Computed values

| Crystal | Symmetry | System | experimental value | Method | Remark | Result |
|---|---|---|---|---|---|---|
| TaMoW2Co8 | No. 156 | - | - | PBEsol | - | E_form -0.10 eV per atom |
| half-Heusler LuNiSb | No. 216 | - | - | PBEsol | - | Hill shear modulus 68.46 GPa; Hill-averaged Young's modulus 169.8 GPa; C11 214.7 GPa; C12 55.77 GPa; C44 61.96 GPa |
| delafossite ScCuO2 | R-3m | +1.5% biaxial strain in the (0001) plane | unstrained ScCuO2 (R-3m): volume = 12.75 Å³/atom (diffraction) | r2SCAN | - | mean atomic volume 13.1 Å3/atom |
| PbSrPBr | R3m | +1% uniaxial strain along [1-100] | - | mBEEF | - | orientationally averaged effective hole mass (harmonic average) 0.963 m0 |
| Ta2AuAl | I4/mmm | - | - | PBEsol | - | B0 194 GPa |
| Nb6NiAu | No. 200 | - | - | r2SCAN | - | lattice parameter a 5.148 Å; density ρ 9.898 g cm⁻³; mean distance to the closest neighbouring atom 2.605 Å |
| W2Mo2S2Te5Se | No. 8 | +3% (001) biaxial strain | - | HSE06+D3 | - | lattice parameter a 11.98 Å; b 6.935 Å; unit-cell edge length c 8.095 Å; density ρ 7.749 g cm⁻³; mean distance to the closest neighbouring atom 2.551 Å; shortest W–neighbor distance in the first coordination shell 2.423 Å |
| NiV2S4 | No. 12 | - | - | r2SCAN | doubtful: a missing or small moment may come from starting with too little spin, or none | density of states N(E) averaged over approximately EF ± 0.4 eV 0.663 states/eV per atom; Hill shear modulus 62.60 GPa; Hill-averaged Young's modulus 156.9 GPa |
| MgCo2B2 | I4/mmm | - | - | HSE06 | - | C33 281.7 GPa; C44 108.6 GPa; polycrystalline Poisson's ratio ν (Hill average) 0.239; longitudinal acoustic velocity (polycrystalline average) 7.711 km s⁻¹; transverse acoustic velocity vT in polycrystalline form 4.517 km s⁻¹; ΘD (elastic) 703.4 K |
| LaCo2Ga | No. 194 | with the lattice vectors of LaPd2Ga | - | r2SCAN | - | near-EF spin polarization -54.63 %; maximum site-projected spin moment 1.543 Bohr magnetons |
| In3Ga4AlAs8 | No. 6 | - | - | LDA | - | calculated band gap Eg 0.00 eV |
| CuCoBr2I2 | P1 | - | - | MACE-MPA-0 (machine-learned potential) | - | Hill shear modulus 4.06 GPa; Hill-averaged Young's modulus 9.95 GPa; max. Γ phonon freq. (computed cell) 223.2 1/cm; polycrystalline Poisson's ratio ν (Hill average) 0.224; longitudinal acoustic velocity (polycrystalline average) 1.658 km s⁻¹; transverse acoustic velocity vT in polycrystalline form 0.989 km s⁻¹ |
| chalcopyrite CdGeAs2 | I-42d | - | - | optB88-vdW | - | mean atomic volume 26.8 Å3/atom |
| Ti2SiMoC4 | No. 156 | -1% (0001) biaxial strain | - | r2SCAN | - | calculated band gap Eg 0.00 eV |
| BaYLiSe3 | No. 63 | - | - | PBEsol | - | average electron effective mass 0.44 m0 |
| InSbTe2 | No. 12 | pressure: 2 GPa | - | r2SCAN | - | longest Te bond length in the first coordination shell 3.427 Å; ΔV/V0 -6.907 % |